Computed values

With GW (G0W0 from PBE), we obtain for ordered In0.25Ga0.75Se0.5S0.5 (space group P3m1, No. 156) a calculated energy gap of 1.9 eV.

Calculations on AuCuO (space group Cmme, No. 67) with DFT (LDA) yield a ΔE_f of -0.3 eV/atom.

With DFT-PBE, we obtain for PtP2 (space group C2/c) a ΔE_f of -0.6 eV/atom.

Calculations on ZrZn2Al (space group P4/mmm, No. 123) with DFT-PBEsol yield an elastic stiffness coefficient c13 of 71.04 GPa, an elastic stiffness coefficient c33 of 186.8 GPa, an elastic stiffness coefficient c44 of 84.52 GPa, a Poisson's ratio (Voigt–Reuss–Hill average) of 0.226, a longitudinal acoustic velocity (polycrystalline average) of 5.766 km/s and a shear sound speed (polycrystalline) of 3.432 km/s.

With DFT-PBE, we obtain for strontium aluminum tantalate (space group P4/mmm, No. 123) (+2.4% shear, axes [001] and [100]) an avg. NN distance r_NN of 2.100 Å, a shortest Sr nearest-neighbour distance of 2.593 Å and a longest Sr bond length in the first coordination shell of 3.038 Å.

Calculations on GaAlB2As4 (space group Pmm2) with rVV10 yield an average volume per atom of 23 Å3/atom.

Calculations on Zn2MnSi (space group Fm-3m, No. 225) (at p = 12 GPa) with DFT (LDA) (remark: doubtful) yield an average volume per atom of 12 Å3/atom.

With DFT-PBEsol, we obtain for SrTaP2I (space group Ima2, No. 46) a D_calc of 5.805 g cm⁻³, an avg. NN distance r_NN of 2.627 Å, an a of 9.445 Å, a b-axis lattice constant of 7.348 Å, a cell parameter along the c axis of 7.542 Å and a mean distance between the iodine site and the 4 closest atoms of 3.221 Å.

Calculations on InGa2AlAs4 (space group Cm) (+1.5% uniaxial strain along [001], other dimensions held) with PET-OMat-S (machine-learned potential) yield an energy difference ΔE with respect to the unstrained lattice of 1.919 meV/atom and a uniaxial stress (tension positive) of 1.605 GPa.

Calculations on TiHfCN (space group P4/mmm, No. 123) (biaxial ε_∥ = -0.8%, (100) plane) with DFT-PBE yield an average volume per atom of 11 Å3/atom.

With DFT-PBEsol, we obtain for Mg2MoN2Br (space group P-6m2, No. 187) a ΔE_f of -0.6 eV/atom.

With DFT (LDA), we obtain for Sc2YInO6 (space group R3, No. 146) (biaxial ε_∥ = +0.5%, (0001) plane) an average volume per atom of 12 Å3/atom.

Calculations on ordered SnS0.5Se0.25Te0.25 (space group Pm, No. 6) with rev-vdW-DF2 yield an electron effective mass of 0.23 mₑ.

Calculations on ordered CuIn0.5Ga0.5O2 (space group P-3m1, No. 164) (biaxial ε_∥ = +2.4%, (0001) plane) with DFT-PBE yield a minimum optical phonon frequency ω_min at the Γ point (imaginary modes negative) of 42.24 cm^-1.

With DFT (r2SCAN), we obtain for MgBi (space group P-6m2) (-2% biaxial strain in the (0001) plane) (remark: doubtful: it relaxed to a cell whose proportions differ from the given one's by over 8%) an electronic DOS in a window of about ±0.2 eV centered on the Fermi energy of 0.532 states/eV per atom, a mean Fermi speed of 9.268 10⁵ m/s, an energy difference ΔE with respect to the unstrained lattice of 1.750 meV/atom and a mean biaxial stress (tension positive) of -0.881 GPa.

Calculations on In2GaAl4P7 (space group Imm2, No. 44) with PW91 yield a calculated direct gap E_g,dir of 1.384 eV.

With DFT (LDA), we obtain for MgSnGe2N4 (space group Cm, No. 8) a calculated direct gap E_g,dir of 1.452 eV.

With DFT-PBE, we obtain for ordered Hf0.5Zr0.5O2 (space group Pc, No. 7) a mean distance between the zirconium site and the 6 closest atoms of 2.153 Å.

Calculations on 8H-zinc sulphide (-4.5% (0001) biaxial strain, out-of-plane dimension fixed) with HSE06@PBE yield a calculated energy gap of 3.7 eV. In the lab, unstrained ZnS (8H, P63mc) shows a band gap of 3.83 eV.

With MACE-MPA-0 (machine-learned potential), we obtain for MnPbSTe (space group R3m, No. 160) (remark: not the ground state; doubtful: it relaxed to a cell whose proportions differ from the given one's by over 8%; without LO-TO splitting) a highest phonon wavenumber at q = 0 (without LO–TO splitting) of 280 cm^-1.

With PBE+D3, we obtain for strontium sulphide (space group Fm-3m, No. 225) (cell parameters taken from SrSe) an ε_∞ (isotropic average) of 4.493, a directionally averaged long-wavelength refractive index of 2.120 and a signed birefringence (n_ε − n_ω) of 0.000. In experiments on unstrained SrS (Fm-3m), the refractive index is 2.107 (at 589 nm, 298 K). In experiments on unstrained SrS (rock-salt, Fm-3m), the electronic permittivity is 4.4.

Calculations on ordered Sn0.25Ge0.75Se (space group Pm, No. 6) (ε_[100] = +1%, uniaxial) with GW (G0W0 from PBEsol) yield a calculated direct gap E_g,dir of 1.164 eV.

Calculations on Ti2P4Se (space group P-6m2) with DFT (LDA) yield an average volume per atom of 22 Å3/atom.

With LAK, we obtain for copper(II) oxide (space group P4_2/mmc, No. 131) (ε_[001] = +1.2%, uniaxial) an average volume per atom of 11 Å3/atom. In experiments on unstrained CuO (C2/c), the volume is 10.13 Å³/atom (diffraction).

Calculations on TaNbCN (space group P3m1, No. 156) (at p = 2.5 GPa) with WC yield an electronic DOS in a window of about ±0.2 eV centered on the Fermi energy of 0.392 states/eV per atom and a mean Fermi speed of 4.654 10⁵ m/s.

With PET-OMat-S+D3(BJ) (machine-learned potential), we obtain for hexagonal cadmium telluride (space group P6_3mc, No. 186) an average volume per atom of 35 Å3/atom. Experimentally, CdTe (F-43m) has a volume of 34.01 Å³/atom (diffraction).

With DFT-PBEsol, we obtain for Nb3MoO8 (space group Cmmm, No. 65) a net spin moment of 0.1 μ_B/atom.

Calculations on Al2CoCu (space group P4/mmm, No. 123) (ε_[110] = +2.4%, uniaxial) with DFT-PBEsol yield an average lateral strain of -0.746 %.

With DFT-PBEsol, we obtain for Nb4InC3 (space group P6_3/mmc, No. 194) an a of 3.140 Å, a cell parameter along the c axis of 24.75 Å, a D_calc of 8.213 g cm⁻³, an avg. NN distance r_NN of 2.289 Å, a shortest C nearest-neighbour distance of 2.150 Å and a longest C bond length in the first coordination shell of 2.245 Å.

With DFT (LDA), we obtain for CaMgS2 (space group P4/mmm) (remark: without LO-TO splitting) a highest phonon wavenumber at q = 0 (without LO–TO splitting) of 330 cm^-1.

Calculations on GeBi2S2Te2 (space group R3m, No. 160) with rev-vdW-DF2 yield an average volume per atom of 28 Å3/atom.

Calculations on Zr3CN2 (space group P-3m1, No. 164) with SevenNet-l3i5 (machine-learned potential) yield an average volume per atom of 13 Å3/atom.